| Crystal | Space group | Method | Compression modulus [GPa] | expt. |
|---|---|---|---|---|
| LiBeN | F4̄3m | r2SCAN meta-GGA | 165 | - |
| RhAuIn₃ | P3m1 | r2SCAN meta-GGA | 108 | - |
| Na₃Si₂B₆ | P3̄m1 | r2SCAN meta-GGA | 70 | - |
| tetragonal CsN₃ | - | r²SCAN+rVV10 | 21 | bulk modulus 18 GPa |
| rock-salt YTe | Fm-3m | r²SCAN+rVV10 | 69 | bulk modulus 67 GPa (powder, high-pressure energy-dispersive XRD) |
| Bi₅Se₈ | R3̄m | r²SCAN+rVV10 | 33 | - |
| Lu4Si9O3N14 | Cm | r2SCAN meta-GGA | 178 | - |
| Mg3Pd20Si6 | Fm-3m | r2SCAN meta-GGA | 159 | - |